Formula	Space group	Case	experiment	Theory	Remark	Result
TiC$_2$O$_6$	C222	-	-	PBEsol	-	density 2.725 g/cm^3; average nearest-neighbor distance 1.421 angstrom; lattice parameter a 4.242 angstrom; b-axis length 8.980 angstrom; length of lattice vector c 5.371 angstrom; C-site bond length averaged over the 4 nearest neighbours 1.389 angstrom
Al$_2$Au	I4/mcm	-	Al2Au (fcc, Fm-3m): density 7.71 g/cm³ (X-ray density from lattice constant)	PBEsol	-	density 8.089 g/cm^3; average nearest-neighbor distance 2.647 angstrom; lattice parameter a 6.211 angstrom; Au-site bond length averaged over the 10 nearest neighbours 2.707 angstrom
In$_3$B$_2$P$_2$As$_3$	R3m	-	-	r²SCAN	-	density 5.083 g/cm^3; average nearest-neighbor distance 2.281 angstrom; lattice parameter a 3.892 angstrom; length of lattice vector c 48.78 angstrom; B-site bond length averaged over the 4 nearest neighbours 2.252 angstrom
rock-salt zinc telluride	-	-	ZnTe (F-43m): density 5.636 g/cm³ (300 K)	PBEsol	-	density 7.066 g/cm^3; average nearest-neighbor distance 2.830 angstrom; lattice parameter a 5.661 angstrom; shortest Zn nearest-neighbor distance 2.830 angstrom
Ce$_2$BaSnO$_6$	R3	-	-	PBEsol	-	density 6.259 g/cm^3; average nearest-neighbor distance 2.262 angstrom; lattice parameter a 6.205 angstrom; length of lattice vector c 15.09 angstrom; Ba-site bond length averaged over the 6 nearest neighbours 2.769 angstrom
VFe$_2$Al	Fm$\bar{3}$m	+1% biaxial strain in the (110) plane	-	PBE	-	density 6.643 g/cm^3; average nearest-neighbor distance 2.473 angstrom; shortest bond length from Fe to its first coordination sphere 2.472 angstrom; maximum distance from Fe to its first-shell neighbors 2.503 angstrom; ε$_⊥$ (normal to the (110) plane) -0.630 %
GaAlNSb	Pmm2	-	-	PBEsol	-	density 5.312 g/cm^3; average nearest-neighbor distance 2.134 angstrom; lattice parameter a 3.257 angstrom; b-axis length 3.946 angstrom; length of lattice vector c 5.654 angstrom; Sb-site bond length averaged over the 4 nearest neighbours 2.687 angstrom
BaSnO$_2$	P4mm	-	-	rev-vdW-DF2	-	density 6.471 g/cm^3; average nearest-neighbor distance 2.354 angstrom; lattice parameter a 4.317 angstrom; length of lattice vector c 3.966 angstrom; Ba-site bond length averaged over the 4 nearest neighbours 2.690 angstrom
spinel nickel germanate	-	-0.75% biaxial strain in the (001) plane	-	r²SCAN	-	density 6.108 g/cm^3; average nearest-neighbor distance 1.857 angstrom; shortest bond length from Ge to its first coordination sphere 1.782 angstrom; maximum distance from Ge to its first-shell neighbors 1.782 angstrom; ε$_⊥$ (normal to the (001) plane) 0.736 %
Cd2Ta2O7	Fd-3m	-1.5% biaxial strain in the (001) plane	-	PBEsol	-	density 8.415 g/cm^3; average nearest-neighbor distance 2.035 angstrom; shortest bond length from O to its first coordination sphere 1.951 angstrom; maximum distance from O to its first-shell neighbors 2.237 angstrom; ε$_⊥$ (normal to the (001) plane) 1.251 %
Li$_2$AgAlN$_2$	Pmn2$_1$	-	-	PBE	-	density 4.555 g/cm^3; average nearest-neighbor distance 1.995 angstrom; lattice parameter a 3.218 angstrom; b-axis length 8.270 angstrom; length of lattice vector c 4.842 angstrom; Ag-site bond length averaged over the 7 nearest neighbours 2.554 angstrom
Ba$_2$BiTaO$_6$	P2$_1$/c	-	-	r²SCAN	-	density 8.024 g/cm^3; average nearest-neighbor distance 2.191 angstrom; lattice parameter a 8.779 angstrom; b-axis length 5.988 angstrom; length of lattice vector c 5.988 angstrom; lattice parameter β (conventional cell) 90.10 degrees
Fe$_2$Co$_2$PdNi	P4/mmm	-	-	PBE	-	density 8.967 g/cm^3; average nearest-neighbor distance 2.454 angstrom; lattice parameter a 2.879 angstrom; length of lattice vector c 8.817 angstrom; Pd-site bond length averaged over the 14 nearest neighbours 2.770 angstrom
A15 Ta$_3$Au	Pm$\bar{3}$n	-0.75% biaxial strain in the (001) plane	-	PBEsol	-	density 17.91 g/cm^3; average nearest-neighbor distance 2.650 angstrom; shortest bond length from Au to its first coordination sphere 2.873 angstrom; maximum distance from Au to its first-shell neighbors 2.898 angstrom; ε$_⊥$ (normal to the (001) plane) 0.420 %
rock-salt CsF	Fm-3m	+3% biaxial strain in the (001) plane	unstrained CsF (Fm-3m): density 4.64 g/cm³ (single crystal)	PBEsol	-	density 4.566 g/cm^3; average nearest-neighbor distance 2.933 angstrom; shortest bond length from F to its first coordination sphere 2.933 angstrom; maximum distance from F to its first-shell neighbors 3.069 angstrom; ε$_⊥$ (normal to the (001) plane) -1.549 %
Hg₃SSeTe	Imm2	-	-	PBE	-	density 7.399 g/cm^3; average nearest-neighbor distance 2.700 angstrom; lattice parameter a 4.475 angstrom; b-axis length 4.476 angstrom; length of lattice vector c 18.83 angstrom; Hg-site bond length averaged over the 4 nearest neighbours 2.736 angstrom
MgSnP$_2$	Ima2	-	-	PBE	-	density 3.860 g/cm^3; average nearest-neighbor distance 2.621 angstrom; lattice parameter a 5.247 angstrom; b-axis length 8.627 angstrom; length of lattice vector c 7.792 angstrom; average distance from the P site to its first coordination shell 2.998 angstrom
Nb$_3$TiSe$_8$	C2/m	-	-	PBE	-	density 5.908 g/cm^3; average nearest-neighbor distance 2.553 angstrom; lattice parameter a 11.72 angstrom; b-axis length 6.977 angstrom; length of lattice vector c 6.586 angstrom; lattice parameter β (conventional cell) 90.42 degrees
TaNbSi$_2$	R$\bar{3}$m	-	-	r²SCAN	-	density 8.101 g/cm^3; average nearest-neighbor distance 2.565 angstrom; lattice parameter a 3.630 angstrom; length of lattice vector c 17.78 angstrom; Si-site bond length averaged over the 6 nearest neighbours 2.567 angstrom
Ge$_2$Y$_2$Te$_5$	P$\bar{3}$m1	-	-	rVV10	-	density 5.508 g/cm^3; average nearest-neighbor distance 3.032 angstrom; lattice parameter a 4.364 angstrom; length of lattice vector c 17.56 angstrom; Y-site bond length averaged over the 6 nearest neighbours 3.122 angstrom
LCO	P4/mmm	-	LiCoO2 (layered rhombohedral, R-3m): density 5.05 g/cm³	PBE	-	density 4.944 g/cm^3; average nearest-neighbor distance 1.889 angstrom; lattice parameter a 2.950 angstrom; length of lattice vector c 3.778 angstrom; shortest Co nearest-neighbor distance 1.889 angstrom
YGa$_3$	Pm$\bar{3}$m	-	-	r²SCAN	-	density 6.460 g/cm^3; average nearest-neighbor distance 3.003 angstrom; lattice parameter a 4.247 angstrom; Y-site bond length averaged over the 12 nearest neighbours 3.003 angstrom
TiV	Cmmm	-	-	PBE	-	density 5.407 g/cm^3; average nearest-neighbor distance 2.694 angstrom; lattice parameter a 3.128 angstrom; b-axis length 4.421 angstrom; length of lattice vector c 4.388 angstrom; V-site bond length averaged over the 8 nearest neighbours 2.701 angstrom
CdZn2S3	P3m1	-	-	PBE	-	density 4.270 g/cm^3; average nearest-neighbor distance 2.384 angstrom; lattice parameter a 3.949 angstrom; length of lattice vector c 9.771 angstrom; S-site bond length averaged over the 4 nearest neighbours 2.429 angstrom
BeCo$_3$O$_4$	I$\bar{4}$2m	-	-	PBEsol	not the ground state; doubtful	density 5.489 g/cm^3; average nearest-neighbor distance 1.729 angstrom; lattice parameter a 4.194 angstrom; length of lattice vector c 8.592 angstrom; Co-site bond length averaged over the 4 nearest neighbours 1.912 angstrom
TiNbS$_4$	P$\bar{4}$m2	-	-	PBE	-	density 3.995 g/cm^3; average nearest-neighbor distance 2.446 angstrom; lattice parameter a 4.241 angstrom; length of lattice vector c 6.217 angstrom; S-site bond length averaged over the 2 nearest neighbours 2.446 angstrom
LuVAg	Fmm2	-	-	PBEsol	-	density 9.714 g/cm^3; average nearest-neighbor distance 2.827 angstrom; lattice parameter a 4.500 angstrom; b-axis length 4.505 angstrom; Ag-site bond length averaged over the 14 nearest neighbours 3.119 angstrom
Ca$_2$AuAs	Fm$\bar{3}$m	+3% biaxial strain in the (110) plane	-	PBEsol	-	density 6.159 g/cm^3; average nearest-neighbor distance 3.082 angstrom; shortest bond length from Au to its first coordination sphere 3.091 angstrom; maximum distance from Au to its first-shell neighbors 3.183 angstrom; ε$_⊥$ (normal to the (110) plane) -2.093 %
WZr$_4$C$_5$	R$\bar{3}$m	-	-	PBEsol	-	density 8.323 g/cm^3; average nearest-neighbor distance 2.283 angstrom; lattice parameter a 3.250 angstrom; length of lattice vector c 39.84 angstrom; Zr-site bond length averaged over the 6 nearest neighbours 2.321 angstrom
Cs$_2$PbCdBr$_6$	P4/mmm	-	-	r²SCAN	-	density 4.642 g/cm^3; average nearest-neighbor distance 3.037 angstrom; lattice parameter a 5.794 angstrom; length of lattice vector c 11.35 angstrom; Cd-site bond length averaged over the 6 nearest neighbours 2.823 angstrom
AlSbP2Br2	P2/m	-	-	PBEsol	-	density 4.396 g/cm^3; average nearest-neighbor distance 2.464 angstrom; lattice parameter a 4.696 angstrom; b-axis length 3.883 angstrom; length of lattice vector c 7.770 angstrom; lattice parameter β (conventional cell) 98.93 degrees
L10 PdMn	P4/mmm	-	a = 2.877, c = 3.585 Å (diffraction)	PBE	not the ground state	density 8.822 g/cm^3; average nearest-neighbor distance 2.711 angstrom; lattice parameter a 2.995 angstrom; length of lattice vector c 3.385 angstrom; Pd-site bond length averaged over the 8 nearest neighbours 2.711 angstrom